Calculated properties

1. TiSe2, two-dimensional (2D) nanosheet, 2L, parallel, top-layer Se over bottom-layer Ti: PBE+D3(BJ) lattice constant a 3.475 Å, mean distance to the nearest neighbour 2.545 Å, height between the outermost atoms 9.317 Å, spacing of the two layers' centres 6.178 Å
2. EuIn2Si2 (P4mm): DFT (PBEsol) lattice constant a 4.378 Å, lattice constant c 7.120 Å, density 5.328 g/cm³, mean distance to the nearest neighbour 2.790 Å, mean distance from Si to its 5 nearest neighbours 2.847 Å
3. tetragonal SnGeSe4 (I-4): DFT (PBE) lattice constant a 6.191 Å, lattice constant c 10.03 Å, density 4.383 g/cm³, mean distance to the nearest neighbour 2.426 Å, mean distance from Ge to its 4 nearest neighbours 2.394 Å
4. high cristobalite (SiO2): r2SCAN meta-GGA lattice constant a 7.403 Å, density 1.968 g/cm³, mean distance to the nearest neighbour 1.603 Å, mean distance from Si to its 4 nearest neighbours 1.603 Å; vs experiment: a = 7.13 Å (high cristobalite (cubic), high-temperature form, called alpha in source), density = 2.2 g/cm³ (β-cristobalite)
5. SnBiSbS4, two-dimensional (2D) nanosheet: rev-vdW-DF2 lattice constant a 3.994 Å, mean distance to the nearest neighbour 2.783 Å, height between the outermost atoms 10.02 Å
6. PbCl2, two-dimensional (2D) nanosheet, bilayer, parallel stacking, Cl over Cl: rev-vdW-DF2 lattice constant a 4.295 Å, mean distance to the nearest neighbour 2.919 Å, height between the outermost atoms 9.817 Å, spacing of the two layers' centres 6.737 Å
7. MoSeTe, two-dimensional (2D) nanosheet, bilayer, 180° twist, Te above a hollow site: rev-vdW-DF2 lattice constant a 3.421 Å, mean distance to the nearest neighbour 2.607 Å, height between the outermost atoms 10.41 Å, spacing of the two layers' centres 6.925 Å
8. GaSe, two-dimensional (2D) nanosheet, bilayer, 180° twist, Se on top of Se: PBE+D3(BJ) lattice constant a 3.767 Å, mean distance to the nearest neighbour 2.461 Å, height between the outermost atoms 13.41 Å, spacing of the two layers' centres 8.594 Å
9. ZrS2, two-dimensional (2D) nanosheet: PBE+D3(BJ) lattice constant a 3.647 Å, mean distance to the nearest neighbour 2.562 Å, height between the outermost atoms 2.920 Å
10. ZrTiBr2, two-dimensional (2D) nanosheet: PBE+D3(BJ) lattice constant a 3.341 Å, mean distance to the nearest neighbour 2.688 Å, height between the outermost atoms 6.066 Å
11. monoclinic FeCoPt2B4 (Pm): DFT-LDA lattice constant a 3.817 Å, lattice constant b 3.020 Å, lattice constant c 6.296 Å, density 12.54 g/cm³, mean distance to the nearest neighbour 1.945 Å, β of the conventional cell 90.13 °
12. RhGe (Pnma): r2SCAN meta-GGA lattice constant a 5.654 Å, lattice constant b 3.331 Å, lattice constant c 6.417 Å, density 9.646 g/cm³, mean distance to the nearest neighbour 2.473 Å, mean distance from Ge to its 8 nearest neighbours 2.605 Å; vs experiment: a = 5.704, b = 3.215, c = 6.504 Å (orthorhombic MnP-type, Pnma setting, single crystal X-ray diffraction, on the paper's own axes), density = 9.7 g/cm³ (calculated from X-ray cell)
13. GaS, two-dimensional (2D) nanosheet, bilayer, parallel stacking, S over S: r2SCAN+D3(BJ) lattice constant a 3.573 Å, mean distance to the nearest neighbour 2.326 Å, height between the outermost atoms 13.00 Å, spacing of the two layers' centres 8.414 Å
14. Pt: DFT (PBE) lattice constant a 3.968 Å, density 20.74 g/cm³, mean distance to the nearest neighbour 2.806 Å, mean distance from Pt to its 12 nearest neighbours 2.806 Å; vs experiment: a = 3.915 Å (fcc, 291 K), density = 21450 kg/m³ (cubic, 293 K)
15. ZnAl2S4, sheet, two layers, turned 180°, S over S: PBE+D3(BJ) lattice constant a 3.627 Å, mean distance to the nearest neighbour 2.277 Å, height between the outermost atoms 21.46 Å, spacing of the two layers' centres 12.44 Å
16. Bi2S3, two-dimensional (2D) nanosheet, 2L, θ = 0°, S aligned over a deeper S atom: PBE+D3(BJ) lattice constant a 4.002 Å, mean distance to the nearest neighbour 2.776 Å, height between the outermost atoms 15.81 Å, spacing of the two layers' centres 9.183 Å